Calculations on BiO$_{6}$Pb$_{2}$Sc (space group Amm2) with SevenNet-0 (machine-learned potential) yield an E$_{form}$ of -1.61 eV atom⁻¹.

Calculations on CuPt-ordered GaAlAs2 (space group R3m) (+3% uniaxial strain along [0001]) with GW (G0W0 from PBE) yield a calculated band gap of 1.28 eV.

Calculations on AlGa$_{3}$In$_{2}$P$_{6}$ (space group Cm) (at a pressure of 9 GPa) with DFT-LDA (remark: doubtful: the average over energy may be far from the value at the Fermi level itself, and can even change the other way) yield an average DOS within approximately ±0.4 eV of the Fermi level of 0.280 states/eV per atom.

With MEAM (force field), we obtain for Ni$_{3}$Pd (space group Fm$\bar{3}$m) a volume per atom of 12.1 Å³ per atom.

Calculations on Heusler Co$_{2}$GaMn with DFT (PBEsol) yield a volume per atom of 11.2 Å³ per atom.

As measured, BP (F-43m) has a Poisson's ratio of 0.19, a Vickers hardness of 33 GPa (indentation) and a Debye temperature of 980 K (sphalerite, approximate, low-temperature form). Calculations on zinc-blende boron monophosphide (space group F$\bar{4}$3m) with DFT-LDA yield a Voigt-Reuss-Hill Poisson ratio ν$_{VRH}$ of 0.126, a theoretical Vickers hardness (H$_{v}$, empirical model) of 25.96 GPa, an aggregate compressional wave velocity V$_{P}$ of 11.45 km/s, an isotropic aggregate V$_{S}$ of 7.489 km/s and an elastic Debye temperature θ$_{D}$ of 1088 K.

With DFT (PBE), we obtain for Al$_{3}$InN$_{4}$ (space group P3m1) a volume per atom of 11.9 Å³ per atom.

With DFT (PBE), we obtain for Al$_{2}$BaO$_{6}$Ti (space group R32) (at a pressure of 4.5 GPa) a cell length a of 5.301 angstrom, a length of lattice vector c of 13.34 angstrom, a crystallographic density D$_{x}$ of 5.143 g/cm^3 and a ⟨d$_{NN}$⟩ of 1.931 angstrom.

In experiments on CaS (Fm-3m), the smallest direct gap is 5.3 eV. Calculations on rock-salt CaS (space group Fm-3m) with GW (G0W0 from PBE) yield a calculated E$_{g}$ (direct) of 5.023 eV.

Calculations on MoSeTe (space group P-6m2) with GW (G0W0 from PBEsol) yield a calculated band gap of 0.85 eV.

Experimentally, Si (Fd-3m) has a volume of 20.02 Å³/atom (298 K, diffraction). With CHGNet 0.3.0 (machine-learned potential), we obtain for diamond cubic Si (space group Fd-3m) a volume per atom of 20.4 Å³ per atom.

In experiments on unstrained BaTiO3 (Pm-3m), the band gap is 3.41 eV (thermal gap from high-temperature equilibrium conductivity (above 600 C), conductivity minimum vs PO2). Calculations on cubic BaTiO3 (space group Pm-3m) (+1.5% shear strain between [110] and [001]) with GW (G0W0 from PBE) yield a calculated E$_{g}$ (direct) of 3.087 eV.